{"formula": "Ga2TeSe", "sg": "P-6m2", "case": "P-6m2 order with 0% unlike pairs", "xc": "rev-vdW-DF2", "energy relative to the P-6m2 order with 33% unlike pairs [meV/atom]": 0.749}
{"formula": "triplatinum tetroxide", "sg": "Pm-3n", "case": "uniaxial [001] strain of -1.5%, laterally clamped", "xc": "r2SCAN", "energy relative to the unstrained cell [meV/atom]": 3.378, "uniaxial stress, positive in tension [GPa]": -5.401}
{"formula": "intermetallic PtCoCu2Al6", "sg": "P3m1", "xc": "r2SCAN", "energy of formation [eV per atom]": -0.53}
{"formula": "intermetallic Y3PdIn5", "sg": "P-62m", "xc": "WC", "density of states within about 0.2 eV of the Fermi level [states/eV per atom]": 0.310}
{"formula": "In2AlBAs4", "sg": "Amm2", "xc": "TPSS", "energy of formation [eV per atom]": -0.02}
{"formula": "Sn3Pt2S7Se3", "sg": "P3m1", "xc": "r²SCAN+D3(BJ)", "volume [Å³ per atom]": 22.1}
{"formula": "Sn2TiO4 (tin titanium oxide)", "sg": "P4_2/mbc", "case": "ε_[110] = +1.5%, uniaxial", "xc": "mBEEF", "mean electron mass [electron masses]": 1.30}
{"formula": "Sb5Te2", "sg": "I4/mmm", "xc": "r²SCAN+D3(BJ)", "density [g/cm³]": 6.620, "mean distance to the nearest neighbour [Å]": 3.026, "lattice constant a [Å]": 3.906, "lattice constant c [Å]": 28.40, "mean distance from the Sb site to its first shell of neighbours [Å]": 3.611}
{"formula": "intermetallic MoPt2", "sg": "Immm", "case": "under biaxial strain of -2% in the (010) plane", "lab value": "MoPt2 (Immm): a = 2.765, b = 3.938, c = 8.296 Å (diffraction, on the paper's own axes)", "xc": "r2SCAN", "lattice constant a [Å]": 2.702, "lattice constant b [Å]": 4.036, "lattice constant c [Å]": 8.141, "density [g/cm³]": 18.19, "mean distance to the nearest neighbour [Å]": 2.684, "shortest distance from Mo to its first shell of neighbours [Å]": 2.702}
{"formula": "SrGaSiH", "sg": "P3m1", "case": "+2.4% (10-10) biaxial strain, out-of-plane dimension fixed", "xc": "HSE06", "remark": "doubtful: two programs disagree under PBEsol", "mean electron mass [electron masses]": 0.26}
{"formula": "NdCu2BiO2Se2", "sg": "P4mm", "xc": "PBEsol+U", "net moment [μB per atom]": 0.38}
{"formula": "Hf2TiCrN4", "sg": "Imma", "case": "Imma order with 46% unlike pairs", "xc": "r2SCAN", "energy of formation [eV per atom]": -1.64}
{"formula": "Ru6Ge2Si", "sg": "P-62m", "xc": "PBEsol", "volume [Å³ per atom]": 13.4}
{"formula": "SrBi2S4 (strontium bismuth sulfide)", "sg": "R-3m", "xc": "LDA (VWN)", "mean electron mass [electron masses]": 0.27}
{"formula": "zirconium disulphide", "case": "nanosheet, in the SnS2 lattice", "xc": "PBEsol", "ionization potential [eV]": 6.40}
{"formula": "beta-dialuminium titanium pentaoxide", "xc": "HSE06", "transverse speed of sound in a polycrystal [km/s]": 5.310, "elastic Debye temperature [K]": 814.9}
{"formula": "AgRhGeS4", "sg": "Imma", "xc": "HSE06", "computed smallest direct gap [eV]": 1.585, "median energy of the optical transitions [eV]": 4.540}
{"formula": "LiFeS2 (lithium iron sulfide)", "sg": "I-42d", "xc": "HSE06", "computed band gap [eV]": 2.54}
{"formula": "Ti2AlC MAX phase", "sg": "P6_3/mmc", "case": "ε_[0001] = -2%, uniaxial", "lab value": "unstrained Ti2AlC (MAX phase, P63/mmc): band gap = 0 eV (a metal, no gap)", "xc": "WC", "computed band gap [eV]": 0.00}
{"formula": "CuC2N3", "sg": "Cmcm", "case": "+2% uniaxial strain along [001]", "xc": "r²SCAN+D3(BJ)", "remark": "doubtful", "hole mass (harmonic mean over directions) [m_e]": 1.107}
{"formula": "intermetallic CaPdAl4", "sg": "Cmcm", "xc": "PBEsol", "density of states within about 0.4 eV of the Fermi level [states/eV per atom]": 0.328}
{"formula": "Pt2Si3 (platinum silicide)", "sg": "P6_3/mmc", "case": "at p = 8 GPa", "xc": "PBEsol", "density of states within about 0.2 eV of the Fermi level [states/eV per atom]": 0.266}
{"formula": "intermetallic CoPd5", "sg": "R32", "case": "at p = 3 GPa", "xc": "rSCAN", "net moment [μB per atom]": 0.66}
{"formula": "Zn2Sb2O7", "sg": "C2/m", "xc": "QSGW", "computed smallest direct gap [eV]": 5.287}
{"formula": "LaCrC2", "sg": "Amm2", "case": "at 4 GPa", "xc": "PBEsol+DMFT", "largest lasting moment of a d shell in the paramagnet [μB]": 0.961, "largest instantaneous moment of a d shell [μB]": 2.176, "mass enhancement of the quasiparticles": 1.890}
{"formula": "InBi2Te4", "sg": "R3m", "case": "R3m order with 30% unlike pairs", "xc": "PET-OMat-S (machine-learned potential)", "remark": "doubtful: it includes the strain energy of another functional's geometry", "energy of formation [eV per atom]": -0.23}
{"formula": "CdIn4P4S", "sg": "R3m", "case": "under biaxial strain of +1% in the (0001) plane", "xc": "vdW-DF3-opt1", "computed smallest direct gap [eV]": 0.306}
{"formula": "CuSnSb2", "sg": "I-42d", "xc": "PET-OMAD-S (machine-learned potential)", "shear modulus (Hill average) [GPa]": 5.52, "Young's modulus (Hill average) [GPa]": 15.98, "elastic constant C11 [GPa]": 53.94, "elastic constant C12 [GPa]": 49.63, "elastic constant C13 [GPa]": 50.02, "elastic constant C33 [GPa]": 57.94}
{"formula": "CuMnO2", "sg": "P-1", "xc": "r²SCAN+rVV10", "net moment [μB per atom]": 0.00}
{"formula": "intermetallic Nb2Co4Pt3", "sg": "P-3m1", "xc": "LDA", "density of states within about 0.2 eV of the Fermi level [states/eV per atom]": 1.294, "spin polarisation near the Fermi level [%]": -22.05, "largest spin moment on one atom [μB]": 0.973}
{"formula": "BaLiBi", "sg": "P63/mmc", "case": "+5.4% shear strain between [0001] and [1-100]", "xc": "r2SCAN", "remark": "doubtful", "mean electron mass [electron masses]": 0.37}
{"formula": "Ga2Se3", "sg": "P61", "xc": "PBEsol", "hole mass (harmonic mean over directions) [m_e]": 0.397}